Calculated properties

At the PET-OMAD-S (machine-learned potential) level, ZrAgZn [P-6m2] shows a V/N of 17.2 Å3/atom.
At the r2SCAN meta-GGA level, beta-cristobalite-type GeO₂ [I4̄2d] (biaxially strained by +1% in the (001) plane) shows a V/N of 16.2 Å3/atom. Measurements on unstrained GeO2 (P42/mnm) find a volume of 9.26 Å³/atom (diffraction).
At the SCAN+rVV10 level, ZrTaSnSe₆ [P3m1] shows a V/N of 24.7 Å3/atom.
At the PET-OMAD-S (machine-learned potential) level, LaMo2Si2C [P4/mmm] (+1.6% uniaxial strain along [110]) shows a V/N of 16.1 Å3/atom.
At the MACE-MPA-0 (machine-learned potential) level, Zr₂Pd₂Ag₂InAl [P4̄m2] shows a V/N of 18.3 Å3/atom.
According to WC, rocksalt HfC has a V/N of 12.3 Å3/atom.
According to HSEsol, Sr2AgMg [Amm2] has a V/N of 34.9 Å3/atom.
At the DFT (PBEsol) level, Ti₃RuRh₂ [P4/mmm] shows a V/N of 14.3 Å3/atom.